DFT (r2SCAN) predicts that VTa in P4/nmm ((4+4) SL) has an average volume per atom of 15.8 Å3/atom.

PET-OMat-S+D3(BJ) (machine-learned potential) predicts that Al$_{3}$InP$_{4}$ in P$\bar{4}$m2 (external pressure of 2 GPa) has an average volume per atom of 20.9 Å3/atom.

PET-OMat-S (machine-learned potential) gives kesterite Cu2ZnSnSe4 in I-4 an average volume per atom of 23.9 Å3/atom. Experimentally, Cu2ZnSnSe4 (I-42m) has a volume of 22.93 Å³/atom (diffraction).

DFT (r2SCAN) gives GaIn$_{3}$P$_{2}$Sb$_{2}$ in R3m (biaxial ε$_{∥}$ = +2.4%, (0001) plane) an average volume per atom of 29.8 Å3/atom.

optB86b-vdW gives Sn$_{2}$PdSrSi in I4mm an average volume per atom of 23.5 Å3/atom.

DFT (PBEsol) predicts that Zn$_{7}$CdS$_{4}$Se$_{4}$ in P3m1 has an average volume per atom of 21.4 Å3/atom.

MACE-MPA-0 (machine-learned potential) gives PdRh in P3m1 an average volume per atom of 14.8 Å3/atom.

hybrid DFT (HSE06) predicts that RbPBr6 in C2/m (-1.5% biaxial strain in the (001) plane) has an average volume per atom of 36.6 Å3/atom.

PET-OMat-S (machine-learned potential) gives Al$_{2}$Mg$_{2}$CaSe$_{6}$ in P1 an average volume per atom of 28.8 Å3/atom.

DFT (LDA) predicts that KNaSe in P4/nmm has an average volume per atom of 26.5 Å3/atom. When KNaSe (Pnma) is measured, the volume is 28.00 Å³/atom (diffraction).

AM05 predicts that RhMoNb$_{2}$ in Fm$\bar{3}$m has an average volume per atom of 15.9 Å3/atom.

DFT (PBEsol) predicts that Nb3C2 in P4/mbm has an average volume per atom of 11.8 Å3/atom.

PET-MAD-S 1.6 (machine-learned potential) predicts that Al$_{5}$Pt$_{4}$Ir in P4/m has an average volume per atom of 14.3 Å3/atom.

AM05 predicts that Au3Zn in P63/mmc has an average volume per atom of 16.1 Å3/atom. Experiment gives Au3Zn (Cmce) a volume of 16.26 Å³/atom (diffraction).

hybrid DFT (HSE06) predicts that Cu5SnSb in P4/mmm (remark: doubtful: it relaxed to a cell whose proportions differ from the given one's by over 8%) has an average volume per atom of 16.2 Å3/atom.

MS0 predicts that HfTiGe in P4/nmm has an average volume per atom of 17.9 Å3/atom.

BEEF-vdW gives AlIrRuTi in F$\bar{4}$3m an average volume per atom of 14.2 Å3/atom.

MACE-MPA-0 (machine-learned potential) gives In$_{2}$GaZnAu$_{4}$Ba$_{2}$ in C222 an average volume per atom of 25.5 Å3/atom.

Stillinger-Weber (force field) predicts that Cd7Se3Te4 in R3m has an average volume per atom of 31.2 Å3/atom.

rVV10 predicts that TiMo$_{2}$Te$_{6}$ in C2/m has an average volume per atom of 27.1 Å3/atom.

hybrid DFT (HSE06) gives Zn$_{2}$CdS$_{3}$ in Cc an average volume per atom of 21.6 Å3/atom.

HISS predicts that MgZnS2 in I-42d (+3% uniaxial strain along [110]) has an average volume per atom of 21.2 Å3/atom.

r2SCAN+rVV10 gives SnTiTe$_{4}$ in P3m1 an average volume per atom of 30.5 Å3/atom.

DFT (PBEsol) gives MgSi in Cmcm an average volume per atom of 18.5 Å3/atom.

vdW-DF-cx predicts that zinc germanium diphosphide in C222 has an average volume per atom of 19.9 Å3/atom. As measured, ZnGeP2 (I-42d) has a volume of 20.05 Å³/atom (diffraction).

SevenNet-0 (machine-learned potential) predicts that dinickel boride in C2/m has an average volume per atom of 8.9 Å3/atom. As measured, Ni2B (I4/mcm) has a volume of 8.82 Å³/atom (diffraction).

hybrid DFT (HSE06) gives Zr$_{4}$SeS$_{3}$ in I4mm an average volume per atom of 18.4 Å3/atom.

LDA+U gives VMoF6 in R-3 (remark: doubtful: it relaxed to a cell whose proportions differ from the given one's by over 8%) an average volume per atom of 12.0 Å3/atom.

DFT (PBEsol) gives Ni$_{5}$Mo in P$\bar{6}$2m an average volume per atom of 11.1 Å3/atom.

MS1 predicts that zinc aluminum selenide in I$\bar{4}$2m has an average volume per atom of 24.4 Å3/atom. Measurements on ZnAl2Se4 (I-4) find a volume of 23.58 Å³/atom (diffraction).

SevenNet-l3i5 (machine-learned potential) gives Y3LuZn2In2 in I4mm (remark: doubtful: it relaxed to a cell whose proportions differ from the given one's by over 8%) an average volume per atom of 24.6 Å3/atom.

DFT (PBEsol) predicts that ZrO2 in Pnma has an average volume per atom of 11.6 Å3/atom. Experimentally, ZrO2 (P21/c) has a volume of 11.88 Å³/atom (diffraction).